DFT results

VSiC2 (P3m1, trigonal), neutral C monovacancy (site 1 of 6), 48-site supercell by r²SCAN → average outward displacement of the defect's nearest neighbors -0.173 Å, maximum displacement of a host atom from its unrelaxed position 0.195 Å
Fe3AuO (Cmcm, orthorhombic), N dopant on an O site, 1 in every 6 substituted by PBEsol+DMFT → largest lasting magnetic moment of any d shell in the paramagnetic regime 2.851 Bohr magnetons, largest equal-time local magnetic moment of any d shell 3.002 Bohr magnetons
Bi2Te3-type In2Te3 (R-3m), Se substituting for Te (6-fold site), 1 in 21 by SG4 → average DOS within approximately ±0.4 eV of the Fermi level 0.368 states/eV per atom
BaTiV2O8 (P-3m1, trigonal) by vdW-DF3-opt1 → theoretical E_g 2.39 eV
aluminum antimonide (P4_2/mnm, tetragonal), (101) face, t_film = 11.3 Å by r²SCAN+D3(BJ) → γ_surf 0.69 J/m²
Sc3GaO (Cmcm) by GAM → average DOS within approximately ±0.2 eV of the Fermi level 0.711 states/eV per atom
La3Fe2B2N3 (I4/mmm, tetragonal), (100) face, t_film = 7.3 Å by PBEsol → net spin moment 0.33 μB per atom
Ga6As5Sb (Pmm2), neutral Sb-on-As antisite (site 2 of 3), 24-atom cell by rMS-RPBEl → theoretical largest gap near E_F 0.288 eV, theoretical HOMO-LUMO energy gap ΔE_HL 0.288 eV
La2NiS (Cmcm, orthorhombic), (001) face, t_film = 4.1 Å by HSE06 → theoretical E_g 0.00 eV
Mo4Al3 (I4/mmm) by vdW-DF3-opt1 → average DOS within approximately ±0.4 eV of the Fermi level 0.545 states/eV per atom
scheelite-type scandium vanadate (I4_1/a, tetragonal) by HSE06 → theoretical largest gap near E_F 3.977 eV, theoretical HOMO-LUMO energy gap ΔE_HL 3.977 eV [measured: ScVO4 (I41/amd): optical gap 3.49 eV (77 K, lowest band of the luminescence excitation spectrum)]
ErMn2Si2 (I4/mmm, tetragonal), Hf dopant on an Er site, 1 in every 5 substituted by PET-OMat-S (machine-learned potential) → substitution energy 0.40 eV
CoNi3Cu2 (P4mm, tetragonal), (110) face, t_film = 5.2 Å by r²SCAN → highest spin moment of any atom 2.091 Bohr magnetons
chalcopyrite copper gallium sulfide, Sn dopant on a Cu site, 1 in every 8 substituted by HSE06 → substitution energy 3.47 eV
Fe8Pt (I4/mmm, tetragonal) by r²SCAN → net spin moment 2.48 μB per atom
V2MoRu3 (P4/mmm), (101) surface, 11.1 Å film by LDA (remark: doubtful: it includes the strain energy of another functional's geometry) → γ_surf 3.15 J/m²